DFT (PBEsol) run on PtIr (Pmmn, No. 59) finished: average volume per atom = 14.5 Å³/atom
DFT (PBEsol) run on NiGe (P213, No. 198) finished: average volume per atom = 12.6 Å³/atom [measured: NiGe (Pnma): volume 13.40 Å³/atom (diffraction)]
Stillinger-Weber (force field) run on ordered Cd0.75Hg0.25Te (R3m, No. 160), +0.75% uniaxial strain along [1-100] finished: average volume per atom = 34.0 Å³/atom
rVV10 run on SrPbCu2O2Se2 (P3m1, No. 156) finished: average volume per atom = 20.5 Å³/atom
r2SCAN-L run on ZrAlC2 (P4/mmm, No. 123) finished: average volume per atom = 11.7 Å³/atom
DFT (LDA) run on NbIrPb (F-43m, No. 216) finished: average volume per atom = 19.8 Å³/atom
PET-MAD-S 1.6+D3(BJ) (machine-learned potential) run on GaAlO3 (R3m), at 2 GPa finished: average volume per atom = 9.6 Å³/atom
DFT (r2SCAN) run on YCoAl5 (P4/mmm, No. 123), +1% uniaxial strain along [100] finished: average volume per atom = 17.2 Å³/atom
PET-OMat-S (machine-learned potential) run on GaAl5P5As (Cm, No. 8), at 2 GPa finished: average volume per atom = 20.8 Å³/atom
hybrid DFT (HSE06) run on SrTl2P2 (C2/m, No. 12) finished: average volume per atom = 27.6 Å³/atom
DFT (LDA) run on Sc6Ga2O (Fm-3m) finished: average volume per atom = 17.3 Å³/atom
DFT (r2SCAN) run on Tl3VSe2S2 (Fmm2) finished: average volume per atom = 28.7 Å³/atom
DFT (r2SCAN) run on Cu2HgSnTe4 (I-42m) finished: average volume per atom = 30.3 Å³/atom
PET-OMAD-S (machine-learned potential) run on NaIrS2 (R-3m, No. 166) finished: average volume per atom = 17.5 Å³/atom
BEEF-vdW run on Sr2Mo4Si3GeC2 (I4mm, No. 107) finished: average volume per atom = 16.9 Å³/atom
hybrid DFT (HSE06) run on In2Ga2AlAs5 (I-4m2) finished: average volume per atom = 25.0 Å³/atom
PET-OMat-S (machine-learned potential) run on chalcopyrite BeSiP2 finished: average volume per atom = 16.9 Å³/atom
HISS run on Y3N2 (R-3m, No. 166) finished: average volume per atom = 18.3 Å³/atom
MACE-MPA-0 (machine-learned potential) run on Cd3BiClI2 (Pm, No. 6) (remark: doubtful: it relaxed to a cell whose proportions differ from the given one's by over 8%) finished: average volume per atom = 41.8 Å³/atom
r2SCAN+D3(BJ) run on TiMoN (P4/nmm, No. 129) finished: average volume per atom = 11.7 Å³/atom
PET-OMAD-S (machine-learned potential) run on LiIn2SbTe2 (I-4m2, No. 119), -1.5% biaxial strain in the (110) plane finished: average volume per atom = 32.7 Å³/atom
Stillinger-Weber (force field) run on ordered Cd0.75Hg0.25Se (P3m1, No. 156) finished: average volume per atom = 27.8 Å³/atom
DFT (r2SCAN) run on Fe6PbSi (P4/mmm) (remark: doubtful: it relaxed to a cell whose proportions differ from the given one's by over 8%) finished: average volume per atom = 13.1 Å³/atom
DFT (r2SCAN) run on CuHf2Sb3 (P-4m2, No. 115) finished: average volume per atom = 21.7 Å³/atom [measured: volume 22.03 Å³/atom (diffraction)]